MoSSe, sheet by HSE06 → theoretical band gap 2.3 eV
Au2S3 in Fdd2 by HSE06@PBE (remark: doubtful: the step to a band edge, which was taken from another method's bands, may not hold here) → theoretical band gap 0.8 eV
Pb3S2Se in I4/mmm, +1% biaxial (001) strain at constant perpendicular cell length by revPBE → theoretical band gap 0.4 eV
ZnGeN2 in R3m by PBEsol0 → theoretical band gap 1.3 eV [experiment: ZnGeN2 (Pna21): band gap = 3.2 eV (powder, diffuse reflectance at room temperature)]
CuAu-I AlGaAs2 by GW (G0W0 from PBE) → theoretical band gap 1.4 eV
macedonite (PbTiO3) by GW (G0W0 from PBE) → theoretical band gap 3.2 eV
NaBaIn2GaP4 in P-42m, uniaxial strain ε = -1.5% along [001] by PBE → theoretical band gap 0.0 eV
TaNbO5 in Pmc2_1, (010) in-plane biaxial strain of +3% by PBE → theoretical band gap 2.5 eV
ZrTiO4 in Cmmm, uniaxial strain ε = +0.75% along [010] by PBEsol → theoretical band gap 2.1 eV [experiment: unstrained ZrTiO4 (alloy, Pbcn): band gap = 3.65 eV (diffuse reflectance at room temperature)]
D022 NbPd3 in I4/mmm, (100) in-plane biaxial strain of -1.2% by r²SCAN → theoretical band gap 0.0 eV
HfZrTi2O8 in I-4 by HSE06 → theoretical band gap 4.8 eV
Ni2GeSi in Pmm2, (001) in-plane biaxial strain of +2% by PBE → theoretical band gap 0.0 eV
TaVO5 in C2/m by HSE06 → theoretical band gap 2.4 eV
ZrHfSiGe in Pm by revPBE → theoretical band gap 0.0 eV
GeZr2TiO8 in C222, lattice parameters set to HfZr2TiO8 values by PBEsol → theoretical band gap 2.7 eV
AuAg2CuIn12 in Pmm2, at 2 GPa by PBEsol → theoretical band gap 0.0 eV
InAlSb2 in P-4m2 by GW (G0W0 from PBE) → theoretical band gap 1.1 eV
TiAuPdSn in F-43m, at 15 gigapascals by PBEsol → theoretical band gap 0.0 eV
TlInTe3 in R3m by LDA → theoretical band gap 0.0 eV
Ge2SeTe in R-3m by GLLB-SC → theoretical band gap 0.4 eV
PtCrO2 in R-3m by PBEsol (remark: not the ground state) → theoretical band gap 0.0 eV
Zn2GaAl3O8 in Cm, lattice parameters set to Zn2InAl3O8 values by PBE → theoretical band gap 2.0 eV
TiNiSi4 in P2/c by PBEsol → theoretical band gap 0.0 eV
CsCl-type LiCl by GW (G0W0 from LDA) → theoretical band gap 6.7 eV [experiment: LiCl (Fm-3m): band gap = 9.5 eV (approximate, exciton absorption not clearly separated, optical absorption)]